When calcium titanium oxide (CaTiO3) [R3m, No. 160] is calculated with DFT (PBE), the softest optical mode frequency at q = 0 (negative if unstable) is 52.56 cm-1.

We ran DFT-LDA on elpasolite Cs2LiLaCl6 [Fm-3m] (+2.25% shear strain between [001] and [110]) (remark: doubtful) and found that its orientationally averaged effective hole mass (harmonic average) is 1.724 m₀.

When MoSSe [P-6m2, No. 187] (under biaxial strain of -1% in the (0001) plane) is calculated with MACE-MPA-0+D3(BJ) (machine-learned potential), the E_strain is 3.438 meV per atom and the average of the two in-plane principal stresses (tension taken as positive) is -2.964 GPa.

Measurements on InGaZnO4 (amorphous) find a density of 5.9 g/cm³ (film, X-ray reflectivity). When indium gallium zinc oxide (InGaZnO4) [R3m, No. 160] (uniaxial strain ε = -1% along [11-20]) is calculated with DFT (PBEsol), the a-axis length is 3.320 angstrom, the lattice parameter c is 25.87 angstrom, the theoretical density is 6.379 g/cm^3, the mean distance to the closest neighbouring atom is 1.983 angstrom, the shortest bond length from Zn to its first coordination sphere is 1.970 angstrom and the longest center-to-vertex distance in the Zn coordination polyhedron is 1.994 angstrom.

We ran PET-MAD-S 1.6 (machine-learned potential) on CuSbSr [P6_3/mmc, No. 194] (under biaxial strain of +3% in the (0001) plane) and found that its E_strain is 17.38 meV per atom and its average of the two in-plane principal stresses (tension taken as positive) is 3.428 GPa.

We ran r2SCAN meta-GGA on ordered Ba0.5Ca0.5HfO3 [P4/mmm, No. 123] (in the SrCaHf2O6 lattice) and found that its calculated min. direct gap is 4.276 eV.

We ran DFT (PBEsol) on tantalum(V) oxide (Ta2O5) [I4/mmm, No. 139] (under 5 GPa) and found that its volume change is -3.206 %.

We ran r2SCAN meta-GGA on ordered PbS0.75Se0.25 [Pmmm, No. 47] and found that its a-axis length is 4.261 angstrom, its cell parameter along the b axis is 6.028 angstrom, its lattice parameter c is 8.526 angstrom, its theoretical density is 7.614 g/cm^3, its mean distance to the closest neighbouring atom is 2.993 angstrom and its shortest bond length from S to its first coordination sphere is 2.968 angstrom.

When Co5Mn2Ni [P4/mmm, No. 123] is calculated with LAK, the mean density of states in a window of roughly ±0.2 eV centred on EF is 0.773 states/eV per atom, the DOS spin polarization near EF is -62.00 % and the maximum spin magnetic moment on a single atom is 3.256 μB.

When Ba2H3NO6 [P-62m, No. 189] (under uniaxial strain of +2% in the [0001] direction, other dimensions fixed) is calculated with DFT (PBEsol) (remark: without LO-TO splitting), the highest-frequency Γ mode without LO–TO splitting is 3665 cm-1.

When ordered In0.75Ga0.25As0.5Sb0.5 [P-4m2, No. 115] (under biaxial strain of +0.75% in the (001) plane) is calculated with DFT (PBE), the average volume per atom is 31.6 Å3/atom.

We ran DFT-LDA on InO4ScZn [R3m, No. 160] (under biaxial strain of +1% in the (0001) plane) and found that its calculated min. direct gap is 1.553 eV.

When Ag2CuIS3Te [Cm, No. 8] is calculated with WC, the calculated min. direct gap is 0.639 eV.

We ran PET-OMat-S (machine-learned potential) on ordered Zn2Sn0.5Si0.5O4 [I-4, No. 82] (under biaxial strain of -1.5% in the (110) plane, other dimensions fixed) and found that its softest optical mode frequency at q = 0 (negative if unstable) is 79.76 cm-1.

We ran DFT (PBE) on Ta3NbWMo3 [Cmm2] (+1% biaxial strain in the (001) plane) and found that its average volume per atom is 17.0 Å3/atom.

When ordered HfGe0.5Si0.5O4 [P-4m2, No. 115] is calculated with DFT (PBEsol), the average volume per atom is 24.0 Å3/atom.

As measured, unstrained H2O3Si2 (R-3) has a volume of 13.20 Å³/atom (diffraction). When H2O3Si2 [R-3, No. 148] (uniaxial strain ε = +2.4% along [0001]) is calculated with PET-OMAD-S+D3(BJ) (machine-learned potential), the average volume per atom is 11.7 Å3/atom.

We ran r2SCAN+SOC on thallous chloride (TlCl) [F-43m, No. 216] and found that its ΔE relative to the B1 phase is 127.0 meV per atom.

We ran GFN1-xTB (tight binding) on SiGe7 [P-43m] and found that its average volume per atom is 24.0 Å3/atom.

We ran DFT (PBE) on Ge4Ni2PdPt [Pm, No. 6] (uniaxial strain ε = -1% along [001]) and found that its longest center-to-vertex distance in the Ni coordination polyhedron is 2.949 angstrom and its average strain perpendicular to the loading direction is 0.334 %.

As measured, CoPt (L1_0, P4/mmm) has a saturation moment per atom of 0.95 μB (sample only partially ordered, neutron diffraction). When L11 CoPt [R-3m, No. 166] is calculated with SCAN, the magnetic moment per atom is 1.10 Bohr magnetons per atom.

When ordered InGa0.5Al0.5O3 [P-6m2, No. 187] is calculated with MACE-MPA-0 (machine-learned potential), the softest optical mode frequency at q = 0 (negative if unstable) is 86.29 cm-1.

Experiment gives AlSb (F-43m) at ambient pressure a volume of 28.86 Å³/atom (diffraction). We ran PET-OMat-S (machine-learned potential) on B3 aluminium antimonide (under 3 GPa) and found that its average volume per atom is 28.6 Å3/atom.

As measured, SrC2 (C2/c) has a = 7.045, b = 4.468, c = 7.684 Å (powder X-ray diffraction, on the paper's own axes). As measured, SrC2 (tetragonal, I4/mmm) has a density of 3.2 g/cm³. When monoclinic strontium dicarbide is calculated with DFT (PBE), the a-axis length is 7.087 angstrom, the cell parameter along the b axis is 4.436 angstrom, the lattice parameter c is 7.895 angstrom, the theoretical density is 3.151 g/cm^3, the mean distance to the closest neighbouring atom is 1.763 angstrom and the lattice parameter β (conventional cell) is 108.5 deg.

We ran HSE06 hybrid DFT on a two-dimensional structure of GeSSe (+3% equibiaxial in-plane strain) and found that its calculated min. direct gap is 1.434 eV.

We ran PBE+U on CaFe4O7Y [C2, No. 5] and found that its maximum spin magnetic moment on a single atom is 3.940 μB.

We ran PET-OMat-S (machine-learned potential) on AuCu5Sn2 [Amm2, No. 38] and found that its formation energy is -0.01 eV/atom.

When olivine-type CaGeMnO4 is calculated with PBE+U, the a-axis length is 11.45 angstrom, the cell parameter along the b axis is 6.586 angstrom and the lattice parameter c is 5.164 angstrom.

Experiment gives EuGe2Zn2 (P4/nmm) a = 4.309, c = 10.793 Å (single crystal, single-crystal X-ray diffraction). We ran PBE+U on EuGe2Zn2 [P4/nmm, No. 129] and found that its a-axis length is 4.362 angstrom and its lattice parameter c is 10.80 angstrom.

When dhcp aluminium (under 6 GPa) is calculated with r2SCAN meta-GGA, the volume change is -5.621 %.

When SnO2 (phase not stated) is measured, the band gap is 3.5 eV (before swift heavy ion irradiation). We ran HSE06@PBE on stannic oxide (SnO2) [Fd-3m, No. 227] and found that its calculated bandgap energy is 3.28 eV.

We ran SevenNet-l3i5 (machine-learned potential) on MoSnS2Te2 [Imm2] and found that its softest optical mode frequency at q = 0 (negative if unstable) is 29.03 cm-1.